compound & symmetry & case & method & result & measured \\
\hline
ZnCd$_3$S$_3$Se & Ima2, orthorhombic & O$_{\mathrm{i}}^{0}$ defect, 32-atom host supercell & DFT-r2SCAN & computed widest gap near the Fermi level 1.418 eV; computed gap between filled and empty levels 1.418 eV & - \\
ZrHfS$_4$ & C2/m, monoclinic & - & r2SCAN+D3(BJ) & volume 22.4 Å³ per atom & - \\
MnP-type WP(1 0 0) & - & thickness t = 5.7 Å & vdW-DF-C09 & work function 5.07 eV & - \\
Si$_2$CGe & P3m1, trigonal & B$_{\mathrm{C}}$ defect (site 2 of 2), 12.5% B-doped & GFN1-xTB (tight binding) & density of states within about 0.4 eV of the Fermi level 0.089 states/eV per atom & - \\
NiPdGeSi & P2$_1$, monoclinic & Cu$_{\mathrm{Ni}}$ defect, substituted fraction x = 1/8 & PET-OMat-S (machine-learned potential) & substitution energy 0.82 eV & - \\
InGaSbAs & P3m1 & (11-20) surface, 4.4 Å film & CHGNet 0.3.0 (machine-learned potential) & surface energy 0.19 J/m² & - \\
B27 TiSi(1 0 0) & - & thickness t = 12.9 Å & DFT-PBEsol & surface energy 2.61 J/m² & - \\
In8SbPAs6 & Cm & - & PET-MAD-S 1.6 (machine-learned potential) & bulk modulus 55 GPa & - \\
TiGeO4 & P21/c & (001) surface, 7.4 Å film & DFT-HSE06 & electron affinity 4.15 eV & - \\
Si$_4$Ge$_3$C & P$\bar{4}$3m, cubic & - & DFT-PBEsol & density 3.963 g/cm³; mean distance to the nearest neighbour 2.143 Å; lattice constant a 5.234 Å; mean distance from Ge to its 4 nearest neighbours 2.365 Å; mean distance from C to its 4 nearest neighbours 2.010 Å & - \\
GaS & R3m, rhombohedral & two-dimensional crystal, layer count 1 & PBE+D3 & computed smallest direct gap 2.716 eV & bulk GaS (P63/mmc): smallest direct gap = 2.79 eV (powder, diffuse reflectance) \\
YCBr & - & sheet & DFT-PBEsol & density of states within about 0.4 eV of the Fermi level 0.244 states/eV per atom & - \\